| formula | symmetry | measured | theory | average volume per atom [Å³ per atom] |
|---|---|---|---|---|
| CrTi3Te8 | R-3m | - | r2SCAN+rVV10 | 27.9 |
| PuCl5F | Imm2 | - | r2SCAN+rVV10 | 29.2 |
| EuAg5In | Pnma | volume = 21.03 Å³/atom (296 K, diffraction) | r2SCAN | 20.9 |
| CuSe3O9 | Cc, #9 | - | r2SCAN+U | 15.5 |
| CrHfTiO6 | P42nm, #102 | - | r2SCAN+U | 10.8 |
| LaCu(SO4)2 | P-3m1, #164 | - | r2SCAN | 13.6 |
| Mg2NiPt | Fm-3m, #225 | - | r2SCAN | 14.7 |
| Fr2NiP2 | Cmcm, #63 | - | r2SCAN+rVV10 | 30.7 |
| Rb2Sn4O7 | P-1 | - | r2SCAN | 17.6 |
| BaCa2Ag2Sn2 | R-3m | - | r2SCAN | 30.0 |
| ZrFeZn | Imma, #74 | - | r2SCAN | 15.8 |
| Ba3CaSb2O6 | P-3m1 | - | r2SCAN | 18.5 |
| TlPbYCl6 | P-31c | - | r2SCAN+rVV10 | 32.4 |
| RbNaLiSb | R3m, #160 | - | r2SCAN+rVV10 | 35.0 |
| Na5HfAs3 | P21/c, #14 | volume = 24.48 Å³/atom (diffraction) | r2SCAN | 24.3 |
| Nb6Rh5Ir | Immm, #71 | - | r2SCAN | 15.7 |